Q: What does EAM (force field) give for Pt4Mo (R-3m) (remark: without LO-TO splitting)?
A: The highest zone-center phonon frequency is 180 cm⁻¹.

Task: estimate the DFT (LDA) result for Ni2SSe2 (R-3m) (pressure: 3 GPa).
Answer: density of states within about 0.2 eV of the Fermi level 0.627 states/eV per atom

Q: What does DFT-HSE06 give for Al6N5P (R3)?
A: The density is 3.111 g/cm³, the mean distance to the nearest neighbour is 1.934 Å, the lattice constant a is 5.590 Å, the lattice constant c is 15.56 Å and the mean distance from the P site to its 4 nearest neighbours is 2.228 Å.

Q: What does EAM (force field) give for TiTa (Pmmn)?
A: The bulk modulus is 142 GPa.

Task: estimate the DFT-PBEsol result for PtCoMnHf (Pmmm) (+1% biaxial strain parallel to (001)).
Answer: volume 14 Å³ per atom

Task: estimate the DFT-HSE06 result for AgK5O2Po (P4/mmm).
Answer: mean electron effective mass 0.48 electron masses

Task: estimate the revTPSS result for Cd4AsSe2I (Ama2) (remark: doubtful: it includes the strain energy of another functional's geometry).
Answer: energy relative to the I-42m order 5.428 meV/atom

Task: estimate the DFT-r2SCAN result for In4HgSb4S (R3m).
Answer: density 5.826 g/cm³, mean distance to the nearest neighbour 2.738 Å, lattice constant a 4.589 Å, lattice constant c 55.27 Å and mean distance from the Hg site to its 4 nearest neighbours 2.773 Å

Q: What does PET-MAD-S 1.6 (machine-learned potential) give for SrPdCu4 (P-6m2) (-1.5% biaxial strain in the (0001) plane)?
A: The volume is 16 Å³ per atom.

Q: What does DFT-HSE06 give for PbBaSeTe (R3m)?
A: The volume is 36 Å³ per atom.

Q: What does DFT-r2SCAN give for Cd2Mg2Cs4Sb3As (Fmm2) (pressure: 1.5 GPa)?
A: The hole mass (harmonic mean over directions) is 0.430 m_e.

Q: What does DFT-HSE06 give for BiSbO4 (I41/amd)?
A: The computed band gap is 3.6 eV.

Task: estimate the DFT (LDA) result for Mo3ZrHf2N6 (P-62m).
Answer: computed band gap 0.0 eV

Task: estimate the revTPSS result for Sn3Rh7 (C2/m) (pressure: 6 GPa).
Answer: computed band gap 0.0 eV

Q: What does DFT-PBEsol give for Cu6YLaCa (P6/mmm)?
A: The density of states within about 0.4 eV of the Fermi level is 0.607 states/eV per atom.

Task: estimate the DFT-PBEsol result for Ga5NiLa3 (P-62m).
Answer: volume 21 Å³ per atom

Task: estimate the G0W0+BSE result for carbon tetrafluoride phase II (+1.5% biaxial strain parallel to (001)).
Answer: binding energy of the lowest direct exciton 3.633 eV, energy of the lowest bright exciton 12.01 eV and refractive index at 589 nm with excitons 1.292

Q: What does rev-vdW-DF2 give for ordered HgSe0.75S0.25 (P-1)?
A: The formation energy is -0.1 eV per atom.

Q: What does WC give for Ta12AlSi5C6 (P-62m)?
A: The density of states within about 0.4 eV of the Fermi level is 0.359 states/eV per atom.

Q: What does DFT-PBEsol give for Al3Ga2PdMg3 (P-62m)?
A: The bulk modulus is 72 GPa.

Task: estimate the MACE-MPA-0+D3(BJ) (machine-learned potential) result for ZrSnO3 (P4mm) (under uniaxial strain of -0.5% in the [110] direction).
Answer: volume 15 Å³ per atom

Task: estimate the DFT-r2SCAN result for ZrHfGe2O8 (C2/m).
Answer: transverse speed of sound in a polycrystal 4.199 km/s and elastic Debye temperature 626.0 K

Q: What does MACE-MPA-0 (machine-learned potential) give for gaspéite (nickel carbonate) (remark: not the ground state)?
A: The volume is 9 Å³ per atom.
As measured, it has a volume of 9.05 Å³/atom (diffraction).

Q: What does MACE-MPA-0 (machine-learned potential) give for corundum-type Ta2Mg4O9 (P-3c1 ordering, 50% unlike pairs)?
A: The volume is 11 Å³ per atom.
Experimentally, Ta2Mg4O9 (P-3c1) has a volume of 10.82 Å³/atom (diffraction).

Task: estimate the PET-OMat-S (machine-learned potential) result for InBN2 (P3m1).
Answer: volume 11 Å³ per atom

Task: estimate the DFT-HSE06 result for ordered Co3Al2.5Ga1.5 (Pm) (Pm ordering, 50% unlike pairs).
Answer: density of states within about 0.4 eV of the Fermi level 0.453 states/eV per atom

Task: estimate the DFT-r2SCAN result for ZnCu2GeSTe3 (Cm) (+1.2% biaxial strain parallel to (001)).
Answer: computed band gap 0.0 eV

Task: estimate the r²SCAN+rVV10 result for ReTe2Cl12 (P-1).
Answer: volume 27 Å³ per atom
When ReTe2Cl12 (R-3) is measured, the volume is 28.20 Å³/atom (diffraction).

Q: What does MS-PBEl give for AuCaAs (P-6m2) (under uniaxial strain of +1.2% in the [1-100] direction)?
A: The density of states within about 0.2 eV of the Fermi level is 0.255 states/eV per atom, the mean Fermi velocity is 4.633 10⁵ m/s, the energy relative to the unstrained cell is 1.042 meV/atom and the uniaxial stress, positive in tension is 1.125 GPa.

Q: What does DFT-HSE06 give for MgCuSTe (P4/mmm) (at 3 GPa)?
A: The volume is 19 Å³ per atom.

Task: estimate the r²SCAN-L result for CsPbBr3 (R-3c).
Answer: volume 41 Å³ per atom
Measurements on CsPbBr3 (Pnma) find a volume of 39.66 Å³/atom (293 K, diffraction).

Task: estimate the DFT-r2SCAN result for In5CuNi2 (Imm2) (pressure: 8 GPa).
Answer: volume 18 Å³ per atom